Calculations on NaLiSe2 (P-3m1) with LDA yield a volume per atom of 21 A^3/atom.
Calculations on lanthanum scandium ruthenium oxide (La2ScRuO6) (P4/mmm, no. 123) with SevenNet-l3i5 (machine-learned potential) yield a volume per atom of 13 A^3/atom.
With r²SCAN, we obtain for niobium phosphide (I4_1md, no. 109) a volume per atom of 16 A^3/atom.
Calculations on cobalt iridium silicide (Co3IrSi4) (R3, no. 146) with GFN1-xTB (tight binding) yield a volume per atom of 12 A^3/atom.
With PBEsol, we obtain for Ga7AlSb3As5 (Cm, no. 8) a volume per atom of 25 A^3/atom.
In experiments on AgZn (Pm-3m), the volume is 15.72 Å³/atom (diffraction). Calculations on beta′-AgZn (Pm-3m, no. 221) with PBEsol yield a volume per atom of 15 A^3/atom.
With PBE, we obtain for molybdenum germanide (MoGe) (P2_13, no. 198) (biaxially strained by +1% in the (001) plane) a volume per atom of 16 A^3/atom.
With PET-OMAD-S (machine-learned potential), we obtain for strontium cadmium tin oxide (Sr2CdSn3O9) (P4/mmm, no. 123) (external pressure of 4.5 GPa) a volume per atom of 13 A^3/atom.